First-principles data

According to r²SCAN+D3(BJ), Bi2Te3-type In2Te3 (under uniaxial strain of +3% in the [11-20] direction) has a unit cell dimension c of 29.06 Å, a calculated density of 6.528 g/cm^3, a ⟨d_NN⟩ of 2.917 Å, a minimum distance from Te to its nearest neighbors of 2.870 Å, a longest Te bond length in the first coordination shell of 3.186 Å and a mean transverse strain ε_trans of -1.058 %. In experiments on In2Te3 (tetradymite type, R-3m), a = 4.27, c = 29.65 Å (high-pressure phase). In experiments on unstrained In2Te3 (sphalerite, F-43m), the density is 5.8 g/cm³ (high-temperature form).

At the DFT (r2SCAN) level, wurtzite BeO (-1% (10-10) biaxial strain) shows a unit cell dimension c of 4.326 Å, a calculated density of 3.079 g/cm^3, a ⟨d_NN⟩ of 1.634 Å, a minimum distance from Be to its nearest neighbors of 1.634 Å, a longest Be bond length in the first coordination shell of 1.641 Å and a strain perpendicular to the (10-10) plane of 0.468 %. In the lab, unstrained BeO (P63mc) shows a density of 2.9 g/cm³ (ceramic, 99.5% BeO). In the lab, unstrained BeO (hexagonal, P63mc) shows a = 2.69, c = 4.37 Å.

According to DFT (r2SCAN), Si3C2Ge (I-4m2) (+1.5% biaxial strain in the (100) plane) has a unit cell dimension c of 14.90 Å, a calculated density of 3.729 g/cm^3, a ⟨d_NN⟩ of 2.003 Å, a minimum distance from Ge to its nearest neighbors of 2.310 Å, a longest Ge bond length in the first coordination shell of 2.323 Å and a strain perpendicular to the (100) plane of -1.263 %.

According to DFT (r2SCAN), tetragonal LaLuCu2O2Se2 (P4mm) (+1% (100) biaxial strain) has a unit cell dimension c of 8.861 Å, a calculated density of 7.614 g/cm^3, a ⟨d_NN⟩ of 2.373 Å, a minimum distance from Lu to its nearest neighbors of 2.200 Å, a longest Lu bond length in the first coordination shell of 2.221 Å and a strain perpendicular to the (100) plane of -0.591 %.

At the DFT (PBEsol) level, Cd5SSe2Te2 (R3m) (remark: doubtful) shows a unit cell dimension c of 50.47 Å.

According to DFT (PBEsol), trigonal ordered Si0.5Sn0.5 (P3m1) (+2.4% (10-10) biaxial strain) has a unit cell dimension c of 10.79 Å, a calculated density of 4.417 g/cm^3, a ⟨d_NN⟩ of 2.571 Å, a minimum distance from Si to its nearest neighbors of 2.501 Å, a longest Si bond length in the first coordination shell of 2.654 Å and a strain perpendicular to the (10-10) plane of -1.804 %.

At the DFT (PBEsol) level, beta-PbO2 (P42/mnm) (+2.4% biaxial strain in the (100) plane) shows a unit cell dimension c of 3.495 Å, a calculated density of 9.236 g/cm^3, a ⟨d_NN⟩ of 2.166 Å, a minimum distance from O to its nearest neighbors of 2.166 Å, a longest O bond length in the first coordination shell of 2.207 Å and a strain perpendicular to the (100) plane of -3.834 %. In the lab, unstrained PbO2 (P42/mnm) shows a density of 9.3 g/cm³. In the lab, unstrained PbO2 (rutile, P42/mnm) shows a = 4.946, c = 3.379 Å.

According to DFT (PBEsol), orthorhombic Au3Si (Pmmm) (remark: doubtful) has a unit cell dimension c of 5.538 Å.

According to DFT (PBEsol), Sr2AlNbO6 (I4/m) (+1.2% uniaxial strain along [110]) has a unit cell dimension c of 7.747 Å, a calculated density of 5.519 g/cm^3, a ⟨d_NN⟩ of 2.072 Å, a minimum distance from Al to its nearest neighbors of 1.899 Å, a longest Al bond length in the first coordination shell of 1.939 Å and a mean transverse strain ε_trans of -0.304 %.

According to hybrid DFT (HSE06), orthorhombic Li2SiSSe2 (Imm2) (remark: doubtful: two programs disagree under PBEsol) has a unit cell dimension c of 5.847 Å.

According to DFT (r2SCAN), orthorhombic Sb2O5 (Fdd2) (+1% (001) biaxial strain) (remark: doubtful: two programs disagree under PBEsol) has a unit cell dimension c of 4.825 Å and a strain perpendicular to the (001) plane of -1.688 %.

According to DFT (r2SCAN), tetragonal Fe2CoGe (P4/mmm) (+0.5% (100) biaxial strain) has a unit cell dimension c of 3.776 Å, a calculated density of 8.221 g/cm^3, a ⟨d_NN⟩ of 2.551 Å, a minimum distance from Fe to its nearest neighbors of 2.551 Å, a longest Fe bond length in the first coordination shell of 2.618 Å and a strain perpendicular to the (100) plane of -0.649 %.

At the DFT (r2SCAN) level, tetragonal Y3Ru2Au (P4/mmm) (under uniaxial strain of -1.5% in the [100] direction) shows a unit cell dimension c of 10.61 Å, a calculated density of 8.960 g/cm^3, a ⟨d_NN⟩ of 2.948 Å, a minimum distance from Y to its nearest neighbors of 2.903 Å, a longest Y bond length in the first coordination shell of 3.436 Å and a mean transverse strain ε_trans of 0.471 %.

At the DFT (r2SCAN) level, rhombohedral Zn2AlBiO6 (R3) (-2% (11-20) biaxial strain) shows a unit cell dimension c of 13.66 Å, a calculated density of 7.272 g/cm^3, a ⟨d_NN⟩ of 1.943 Å, a minimum distance from Zn to its nearest neighbors of 1.979 Å and a strain perpendicular to the (11-20) plane of 1.598 %.

According to DFT (r2SCAN), SrFI (P4/nmm) (remark: doubtful: two programs disagree under PBEsol) has a unit cell dimension c of 9.206 Å. Measurements on it find a = 4.253, c = 8.833 Å (PbFCl type).

At the r²SCAN+rVV10 level, rhombohedral graphite (C) (under uniaxial strain of -1% in the [11-20] direction) shows a unit cell dimension c of 10.02 Å, a calculated density of 2.307 g/cm^3, a ⟨d_NN⟩ of 1.409 Å, a minimum distance from C to its nearest neighbors of 1.409 Å, a longest C bond length in the first coordination shell of 1.417 Å and a mean transverse strain ε_trans of 0.038 %. Measurements on unstrained C (graphite, rhombohedral (β), R-3m) find a = 2.46, c = 10.1 Å. Measurements on unstrained C (phase not stated) find a density of 3.52 g/cm³ (denser of two forms listed).

According to r²SCAN+rVV10, MnPd2O6 (P-31m) (remark: doubtful) has a unit cell dimension c of 4.269 Å.

At the DFT (PBEsol) level, PdHgS2 (P3m1) (remark: doubtful) shows a unit cell dimension c of 7.187 Å.

At the DFT (r2SCAN) level, wurtzite CdSe (P63mc) (+2% biaxial strain in the (10-10) plane) shows a unit cell dimension c of 7.226 Å, a calculated density of 5.399 g/cm^3, a ⟨d_NN⟩ of 2.664 Å, a minimum distance from Cd to its nearest neighbors of 2.664 Å, a longest Cd bond length in the first coordination shell of 2.685 Å and a strain perpendicular to the (10-10) plane of -2.223 %. As measured, unstrained CdSe (hexagonal, P63mc) has a density of 5.67 g/cm³. As measured, unstrained CdSe (wurtzite, P63mc) has a = 4.3, c = 7.01 Å (300 K).

At the r²SCAN+D3(BJ) level, trigonal NiS2 (P-3m1) (remark: doubtful) shows a unit cell dimension c of 4.800 Å.

According to DFT (PBEsol), rhombohedral KYS2 (R-3m) (remark: doubtful) has a unit cell dimension c of 21.74 Å. Experiment gives it c = 21.884 Å (X-ray diffraction).

According to DFT (r2SCAN), rhombohedral ordered Cd0.6Hg0.4Se0.2Te0.8 (R3m) (-1.6% (10-10) biaxial strain) has a unit cell dimension c of 55.14 Å, a calculated density of 6.580 g/cm^3, a ⟨d_NN⟩ of 2.775 Å, a minimum distance from Cd to its nearest neighbors of 2.722 Å, a longest Cd bond length in the first coordination shell of 2.829 Å and a strain perpendicular to the (10-10) plane of 1.648 %.

According to DFT (r2SCAN), hexagonal Hf2S (P63/mmc) (+1.2% (10-10) biaxial strain) has a unit cell dimension c of 11.88 Å, a calculated density of 10.96 g/cm^3, a ⟨d_NN⟩ of 2.637 Å, a minimum distance from Hf to its nearest neighbors of 2.637 Å, a longest Hf bond length in the first coordination shell of 2.649 Å and a strain perpendicular to the (10-10) plane of -0.998 %. Measurements on unstrained Hf2S (P63/mmc) find a density of 11 g/cm³ (x-ray). Measurements on unstrained Hf2S (hexagonal, P63/mmc) find a = 3.374, c = 11.788 Å.

At the hybrid DFT (HSE06) level, InAl3SbAs3 (P3m1) (-1.5% biaxial strain in the (10-10) plane) shows a unit cell dimension c of 13.51 Å, a calculated density of 4.453 g/cm^3, a ⟨d_NN⟩ of 2.480 Å, a minimum distance from Al to its nearest neighbors of 2.437 Å, a longest Al bond length in the first coordination shell of 2.596 Å and a strain perpendicular to the (10-10) plane of 1.010 %.